Simulation summary

PbFe2F8 (I422); PBE+U; length of lattice vector a 5.291 Å; c 11.88 Å
Mo2SeTe3 (P3m1, No. 156), at 4 GPa; rev-vdW-DF2; relative volume change -7.224 %
Co (Fd-3m, No. 227); PET-OMat-S (machine-learned potential); mean atomic volume 11 Å^3/atom [lab value: Co (Fm-3m): volume = 11.13 Å³/atom (291 K, diffraction)]
MgCdZn2Te4 (Pm, No. 6); DFT-PBE; calculated minimum direct energy gap 1.141 eV
S (P3_221, No. 154); GW (G₀W₀@PBE); calculated minimum direct energy gap 3.460 eV
IrCo2Ni (P4/mmm, No. 123), at 16 GPa; DFT-PBE (remark: doubtful); magnetic moment 0.9 Bohr magnetons per atom
In2AlSbAs2 (Imm2, No. 44); PET-OMat-S (machine-learned potential) (remark: without LO-TO splitting); highest-frequency Γ mode without LO–TO splitting 323 cm-1
Y5Pb3 (P63/mcm), +2% biaxial strain in the (10-10) plane; DFT-PBEsol; average DOS within approximately ±0.4 eV of the Fermi level 0.686 states/eV per atom; energy difference ΔE with respect to the unstrained lattice 8.355 meV per atom; average in-plane normal stress (+ tensile, − compressive) 2.415 GPa
W3VS8 (Pmm2, No. 25); GFN1-xTB (tight binding); calculated bandgap energy 0.0 eV
Au2AgSn (P-6m2, No. 187); rSCAN; average DOS within approximately ±0.2 eV of the Fermi level 0.449 states/eV per atom; average Fermi velocity 8.582 10⁵ m/s
Sr2AuCrO4 (P4/mmm); DFT-PBEsol (remark: not the ground state); mean atomic volume 14 Å^3/atom
MgZnSi2N4 (P2_1, No. 4), -0.8% uniaxial strain along [100]; DFT-PBEsol; distance from Mg to its farthest first-shell neighbor 2.109 Å; average lateral strain 0.203 %
hexagonal InGaO3 (P6_3/mmc, No. 194); GW (G₀W₀@PBE); calculated minimum direct energy gap 3.438 eV [lab value: InGaO3 (β-Ga2O3 type, C2/m): band gap = 3.3 eV (approximate)]
GaAlN2 (P3m1, No. 156), -0.8% biaxial strain in the (11-20) plane; DFT-PBE; mean atomic volume 11 Å^3/atom
PtPbSeTe (P4/mmm, No. 123); DFT (LDA); average DOS within approximately ±0.2 eV of the Fermi level 0.441 states/eV per atom; average Fermi velocity 9.123 10⁵ m/s
WTiSi2 (Pmc2_1, No. 26), -1% uniaxial strain along [001]; DFT-PBEsol; length of lattice vector a 3.946 Å; lattice constant b 4.822 Å; c 5.932 Å; mass density 8.470 g/cm3; mean nearest-neighbour distance 2.490 Å; shortest bond length from W to its first coordination sphere 2.506 Å